Task: estimate the DFT-PBE result for LiNbO3 (space group C2/m, monoclinic) (+2% biaxial strain in the (001) plane, other dimensions held).
Answer: theoretical bandgap energy 3.49 eV
Experimentally, unstrained LiNbO3 (trigonal, R3c) has a band gap of 4.0 eV.

Task: estimate the WC result for AuAg2Cu2In7 (space group P2, monoclinic).
Answer: theoretical bandgap energy 0.00 eV

Task: estimate the DFT-PBE result for Ba3SrZr2O8 (space group Amm2, orthorhombic).
Answer: theoretical bandgap energy 3.09 eV

Task: estimate the HSE06@PBE result for Ge2SiN4 (space group P2_1/m, monoclinic) (+2.4% biaxial strain in the (001) plane, other dimensions held).
Answer: theoretical bandgap energy 4.04 eV

Q: What does LDA (VWN) give for FePdPt2 (space group P4/mmm, tetragonal) (on the lattice of FePdNi2)?
A: The theoretical bandgap energy is 0.00 eV.

Q: What does DFT (LDA) give for Ge2SSe (space group Pm)?
A: The theoretical bandgap energy is 0.61 eV.
Experimentally, Ge2SSe (alloy, Pnma) has a band gap of 1.28 eV (optical absorption).

Task: estimate the GLLB-SC result for a 2D sheet of PtSe2.
Answer: theoretical bandgap energy 1.98 eV

Task: estimate the HSEsol result for LaInO3 (space group R-3c).
Answer: theoretical bandgap energy 4.43 eV

Q: What does DFT-PBE give for SnSiSe4 (space group Cmmm)?
A: The theoretical bandgap energy is 0.00 eV.

Q: What does DFT-r2SCAN give for cubic LaH3 (-0.5% uniaxial strain along [110]) (remark: doubtful: so small a gap may close between the k-points)?
A: The theoretical bandgap energy is 0.10 eV.
Measurements on unstrained LaH3 (Fm-3m) find an optical gap of 1.87 eV.

Task: estimate the DFT-HSE06 result for PbCdSeTe (space group R3m, rhombohedral) (at 8 GPa) (remark: doubtful: the k-points may have missed a band edge, or a crossing of bands).
Answer: theoretical bandgap energy 0.24 eV

Q: What does HSE06@PBE give for Ba3SrNb2O9 (space group P63/mmc) (+1.5% uniaxial strain along [1-100])?
A: The theoretical bandgap energy is 5.31 eV.